First-principles data

GGA-PBEsol run on trigonal SnSiGe2 (space group P3m1, trigonal), P3m1 order with 25% unlike pairs finished: calculated band gap = 0.00 eV
PET-OMat-S (machine-learned potential) run on Fe5Co3Mn2 (space group P4/mmm) finished: shear modulus (Hill average) = 85.39 GPa, Young's modulus (Hill average) = 223.3 GPa, elastic constant C11 = 265.6 GPa, elastic constant C12 = 166.0 GPa, elastic constant C13 = 154.4 GPa, elastic constant C33 = 261.8 GPa
GGA-PBEsol run on tetragonal NiCoK2F6 (space group P4/mmm, tetragonal), +1% biaxial strain in the (001) plane, other dimensions held (remark: doubtful: the run may have ended in a false, metastable or unconverged electronic or spin state) finished: net magnetic moment = 0.34 μB/atom
SevenNet-l3i5 (machine-learned potential) run on NbMnCoIn (space group F-43m) (remark: without LO-TO splitting) finished: highest zone-center phonon frequency = 220 cm-1
GGA-PBEsol run on tetragonal BaFCl (space group P4/nmm, tetragonal), -0.5% biaxial strain in the (100) plane finished: volume = 22.3 Å³/atom; vs experimental value: unstrained BaFCl (P4/nmm): volume 23.25 Å³/atom (diffraction)
PET-OMAD-S (machine-learned potential) run on tetragonal Ga2PSb (space group P-4m2, tetragonal), +1% biaxial strain in the (001) plane finished: lowest optical phonon at the zone centre (negative if imaginary) = 74.58 cm⁻¹
rev-vdW-DF2 run on orthorhombic CaGeCS (space group Pmm2, orthorhombic) finished: volume = 19.8 Å³/atom
WC run on monoclinic titanium orthosilicate (space group P2, monoclinic), +4.5% shear strain between [100] and [001] (remark: doubtful) finished: mean electron effective mass = 4.63 m_e
r²SCAN run on monoclinic RuIr2CoSi4 (space group Pm, monoclinic), at 6 GPa finished: net magnetic moment = 0.05 μB/atom
r²SCAN run on monoclinic Ti3HfSi2Ge2 (space group Pm, monoclinic), -1.2% uniaxial strain along [100] finished: density of states within about 0.2 eV of the Fermi level = 0.260 states/eV per atom, energy relative to the unstrained cell = 1.896 meV/atom, uniaxial stress, positive in tension = -3.194 GPa
LDA run on CaCu5-type Cu5Y finished: formation energy = -0.20 eV/atom
GGA-PBEsol run on bcc iron finished: elastic Debye temperature = 523.3 K; vs experimental value: Debye temperature 470 K (α)